Simulation summary

1. hexagonal HfAg$_{5}$ [P$\bar{6}$2m]: WC density of states within about 0.2 eV of the Fermi energy 0.619 states/eV per atom
2. rhombohedral Lu$_{4}$S [R$\bar{3}$m]: MACE-MPA-0 (machine-learned potential) C$_{44}$ 17.76 GPa, Poisson's ratio (Hill) 0.325, longitudinal sound velocity v$_{l}$ (polycrystalline) 3.053 km/s, polycrystalline shear wave velocity 1.554 km/s, θ$_{D}$ from the mean sound velocity 174.5 K
3. cubic Hf$_{4}$O [Pm$\bar{3}$m]: r2SCAN D$_{calc}$ 13.36 g cm⁻³, nearest-neighbor distance averaged over all atoms 2.433 Å, a-axis lattice constant 4.494 Å, average distance from the Hf site to the atoms in its nearest-neighbour shell 2.867 Å
4. trigonal MoVS$_{2}$Se$_{2}$ [P3m1]: PBEsol+DMFT calculated energy gap 0.00 eV
5. yuanjiangite (AuSn), +0.5% uniaxial deformation along [11$\bar{2}$0]: SOGGA (remark: doubtful: the k-mesh, or the interpolation on it, may be too coarse) average volume per atom 22.2 Å³/atom; vs measured: unstrained AuSn (P63/mmc): volume 22.35 Å³/atom (diffraction)
6. tetragonal TaAs (tantalum arsenide) [I4$_{1}$md]: PBEsol average volume per atom 17.0 Å³/atom
7. triclinic Sr$_{2}$Ga$_{2}$Si$_{2}$PN$_{5}$ [P1], cell parameters taken from Sr$_{2}$Al$_{2}$Si$_{2}$PN$_{5}$: DSH calculated E$_{g}$^dir 4.098 eV
8. Ba3OTe2 [P-3m1]: MACE-MPA-0 (machine-learned potential) formation enthalpy -1.91 eV atom⁻¹